Computed values

Formula & Symmetry & Case & Functional & Remark & Theoretical band gap [eV] & observed \\
\hline
InGaTe2 & P-6m2 & - & PBE+D3(BJ) & - & 0.2 & - \\
ordered BiSbSe$_{1.5}$Te$_{1.5}$ & C2/m, monoclinic & (010) surface plane, 4.2 Å slab & DFT (LDA) & - & 1.2 & - \\
Ce$_{2}$NiSi$_{3}$ & P-6m2, hexagonal & - & DFT-PBEsol & - & 0.0 & - \\
MgZn2Se3 & Imm2 & (010) surface, 6.1 Å film & HSE06@PBE & - & 3.2 & - \\
WTiO$_{4}$ & P2/c, monoclinic & (001) surface plane, 7.3 Å slab & DFT-PBE & - & 0.0 & - \\
ordered Sn$_{0.5}$Ge$_{0.5}$O$_{2}$ & P2$_{1}$/c, monoclinic & - & HSE06@PBE & - & 2.5 & - \\
ordered Hf$_{0.5}$Zr$_{0.5}$O$_{2}$ & Pc, monoclinic & (010) surface plane, 5.2 Å slab & DFT-PBE & doubtful: the cells may differ in a second way, such as a distortion that only some of them made, so their differences needn't come from the stated change & 4.0 & - \\
BaPb$_{3}$ & R-3m, rhombohedral & - & DFT (LDA) & - & 0.0 & band gap = 0 eV (a metal, no gap) \\
Na$_{4}$SnS$_{4}$ & P-42$_{1}$c, tetragonal & (001) surface plane, 6.9 Å slab & DFT-r2SCAN & - & 2.6 & bulk Na4SnS4 (tetragonal, second modification): band gap = 3.25 eV \\
tetragonal BaO$_{2}$ & - & (001) surface plane, 3.5 Å slab & HSE06@PBE & - & 4.4 & - \\
MgZn2Te3 & Imm2 & - & WC & - & 1.4 & - \\
ordered GeS$_{0.5}$Se$_{0.5}$ & P2$_{1}$/m, monoclinic & atomically thin sheet, 2-layer-thick film & DFT-PBE & - & 1.1 & bulk GeS0.5Se0.5 (alloy, Pnma): band gap = 1.28 eV (optical absorption) \\
ordered ZnS$_{0.8}$Se$_{0.2}$ & Imm2, orthorhombic & - & DFT-PBE & - & 1.8 & - \\
3R-MoSSe & R3m & sheet, 2 layers & DFT (LDA) & - & 0.8 & MoSSe (Janus 1H monolayer, P3m1): optical gap = 1.75 eV (monolayer, 77 K, photoluminescence) \\
ordered Mg$_{0.5}$Zn$_{0.5}$Cl$_{2}$ & C2/m, monoclinic & - & HSE06@PBE & - & 5.9 & - \\
romarchite (SnO) & - & atomically thin sheet, 2-layer-thick film & r²SCAN+rVV10 & - & 1.2 & SnO (P4/nmm): optical gap = 4.2 eV (nanostructure, 1 layer, electron energy-loss onset) \\
Ga$_{3}$P$_{2}$As & Imm2, orthorhombic & - & DFT-r2SCAN & - & 1.7 & - \\
antifluorite K$_{2}$Se & Fm-3m, cubic & (111) surface plane, 8.6 Å slab & DFT-PBE & - & 2.1 & - \\
Ge2ScGaTe5 & P3m1 & - & rVV10 & - & 0.0 & - \\
antifluorite K2PtCl6 & Fm-3m & (110) surface, 3.4 Å film & BLYP & - & 2.3 & - \\
Y2Sc2AlInN6 & Cm & - & DFT-PBEsol & - & 0.7 & - \\
TlAg$_{3}$Se$_{2}$ & C2/m, monoclinic & - & HSE03 & - & 0.9 & - \\
Ca3In2As4 & Pnnm & (001) surface, 8.7 Å film & DFT-PBE & - & 0.4 & - \\
nantokite (CuCl) & - & (110) surface plane, 11.2 Å slab & DFT (LDA) & - & 1.5 & bulk CuCl (F-43m): band gap = 3.39 eV (low temperature, exciton energy plus binding energy, exciton spectroscopy) \\